DFT (PBE) run on Sc₂O₃ [R-3c] (remark: doubtful: it includes the strain energy of another functional's geometry) finished: enthalpy of formation = -3.6 eV per atom; vs experiment: Sc2O3 (Ia-3): formation enthalpy = -1906.7 kJ/mol (298 K)
r2SCAN meta-GGA run on Sc₂InAlN₄ [Pmmm] finished: hole effective mass (harmonic mean over directions) = 0.413 mₑ
MACE-MPA-0 (machine-learned potential) run on CoNiTi₂O₆ [R3] (remark: without LO-TO splitting) finished: maximum zone-center phonon frequency (no LO-TO splitting) = 673 cm⁻¹
HSE06@PBE run on BiSb₅Se₉, nanosheet, +2.4% in-plane uniaxial strain perpendicular to the shortest lattice vector finished: electron affinity = 4.8 eV
PBE+U run on Cu2SeSO8 [Amm2] finished: max. atomic spin moment m_s = 0.757 μB
r2SCAN meta-GGA run on LaScTa₂O₈ [Cm] finished: enthalpy of formation = -3.4 eV per atom
PET-MAD-S 1.6 (machine-learned potential) run on LaAlRu [Imma], +2.25% biaxial (001) strain at constant perpendicular cell length finished: energy relative to the unstrained structure = 12.34 meV per atom, average in-plane normal stress (+ tensile, − compressive) = 4.158 GPa
PET-OMAD-S (machine-learned potential) run on ordered CdTe₀.₂₅Se₀.₇₅ [P-43m] finished: atomic volume = 30 A^3/atom
LAK run on Mo₃ReS₅Se₃ [P3m1] finished: electronic DOS in a window of about ±0.4 eV centered on the Fermi energy = 0.144 states/eV per atom, spin polarization near the Fermi level = 75.52 %, max. atomic spin moment m_s = 1.075 μB
PBE+D3 run on CdI₂, nanosheet, +1.6% in-plane biaxial strain finished: ionization potential (IP) = 6.4 eV
DFT (PBEsol) run on Nb₃CN [R3m] finished: crystal density = 8.126 g/cm³, mean distance to the closest neighbouring atom = 2.167 Å, lattice parameter a = 3.096 Å, cell length c = 22.50 Å, d_avg (Nb site to first-shell neighbours) = 2.186 Å
DFT (PBEsol) run on Co₁₅Al₄ [P4/mmm], (001) biaxial strain, ε = -2% finished: electronic DOS in a window of about ±0.4 eV centered on the Fermi energy = 1.450 states/eV per atom, spin polarization near the Fermi level = -65.65 %, max. atomic spin moment m_s = 1.802 μB, energy relative to the unstrained structure = 1.717 meV per atom, average in-plane normal stress (+ tensile, − compressive) = -1.358 GPa
GFN1-xTB (tight binding) run on 3C-GaP finished: atomic volume = 23 A^3/atom; vs experiment: volume = 20.24 Å³/atom (diffraction)
PET-OMAD-S+D3(BJ) (machine-learned potential) run on AlVSe₄ [I-4], (001) biaxial strain, ε = -1.2% finished: energy relative to the unstrained structure = 0.841 meV per atom, average in-plane normal stress (+ tensile, − compressive) = -0.497 GPa
DFT (PBE) run on BAlSb₂ [P-4m2], uniaxially strained by +2.4% along [110] finished: lowest ω_opt(Γ) (< 0 if imaginary) = 76.47 cm⁻¹
DFT (PBEsol) run on L11 PdPt [R-3m] finished: ρλ figure of merit for basal-plane transport = 4.115 10⁻¹⁶ Ω m², c-axis resistivity scaling figure of merit (ρ_0λ) = 4.429 10⁻¹⁶ Ω m²
r2SCAN+rVV10 run on PbCdS₂ [I4/mcm] finished: atomic volume = 22 A^3/atom
GFN1-xTB (tight binding) run on AlB₃N₄ [Imm2], at p = 3 GPa finished: atomic volume = 10 A^3/atom
DFT (PBE) run on BaCoSO [Cmcm] finished: electronic DOS in a window of about ±0.2 eV centered on the Fermi energy = 0.467 states/eV per atom, spin polarization near the Fermi level = -85.53 %, max. atomic spin moment m_s = 2.350 μB; vs experiment: ordered moment = 2.75 μB (orthorhombic, BaZnSO type, for Co, neutron powder diffraction)
DFT (PBE) run on Co₃Ni₂Si₁₀ [Immm], [001]–[100] shear strain: +3.6% finished: energy relative to the unstrained structure = 2.256 meV per atom, σ_shear = 1.643 GPa
DFT (PBEsol) run on YLuAl₂O₆ [P-3m1] finished: conduction-band effective mass = 0.39 mₑ
DFT (PBEsol) run on fergusonite LaNbO₄ [C2/c], (001) biaxial strain, ε = +3% finished: longest O bond length in the first coordination shell = 1.885 Å, out-of-plane strain ε_⊥ for the (001) orientation = -2.750 %
HSE06 hybrid DFT run on ordered Sc₀.₅Al₀.₅N [C2/m], +3% biaxial (001) strain at constant perpendicular cell length finished: theoretical lowest direct band-gap energy E_dir = 2.729 eV
PET-OMAD-S (machine-learned potential) run on Ca2AuAg [Fm-3m] finished: enthalpy of formation = -0.5 eV per atom